1. orthorhombic MnCo$_3$Zn (Cmcm): r2SCAN volume 12 Å³/atom
2. tetragonal La$_2$PtO$_4$ (I4/mmm): r2SCAN volume 15 Å³/atom
3. tetragonal Pt$_6$InAs (P4/mmm): r2SCAN volume 16 Å³/atom
4. tetragonal Y$_3$RuPt$_2$ (P4/mmm): r2SCAN volume 21 Å³/atom
5. RbK2PdF6 (#14): r2SCAN volume 18 Å³/atom
6. monoclinic TlBaMnCl$_5$ (C2/c): r2SCAN+U+rVV10 volume 34 Å³/atom
7. Sr5Mg19Si12 (P-62m): r2SCAN volume 22 Å³/atom
8. hexagonal AcTeF (P6$_3$/mmc): r2SCAN+rVV10 volume 26 Å³/atom
9. monoclinic SrGaUO$_5$ (C2/c): r2SCAN+U volume 15 Å³/atom
10. trigonal CoPdIrO$_6$ (P$\bar{3}$1c): r2SCAN+U volume 11 Å³/atom
11. triclinic RaSrAmSbO$_6$ (P$\bar{1}$): r2SCAN volume 16 Å³/atom
12. SrGa2AlGe (Imm2): r2SCAN volume 21 Å³/atom
13. rhombohedral BaAgB$_9$O$_{15}$ (R3c): r2SCAN volume 12 Å³/atom
14. BaIn2ThTe4 (P2/m): r2SCAN+rVV10 volume 38 Å³/atom
15. monoclinic CaRh$_2$Sb$_2$ (C2/m): r2SCAN volume 22 Å³/atom
16. tetragonal Zr$_4$ReZn$_3$ (P4/mmm): r2SCAN volume 18 Å³/atom
17. HoCr4Al8 (I4/mmm): r2SCAN volume 16 Å³/atom
18. tetragonal MgRu$_2$Si$_2$ (I4/mmm): r2SCAN volume 16 Å³/atom
19. monoclinic Ni$_3$Sn$_5$Sb (P2/m): r2SCAN volume 21 Å³/atom
20. tetragonal Li$_4$RhH$_5$ (I4/mmm): r2SCAN volume 8 Å³/atom; vs experiment: Li4RhH5 (Cmcm): volume 7.78 Å³/atom (diffraction)
21. orthorhombic Mn$_3$Co$_5$ (Cmmm): r2SCAN volume 12 Å³/atom
22. trigonal K$_2$AgRhCl$_6$ (P$\bar{3}$m1): r2SCAN+rVV10 volume 26 Å³/atom
23. LaNiGeN (P4/nmm): r2SCAN volume 16 Å³/atom
24. cubic SrPd$_4$Sb$_{12}$ (Im$\bar{3}$): r2SCAN+rVV10 volume 26 Å³/atom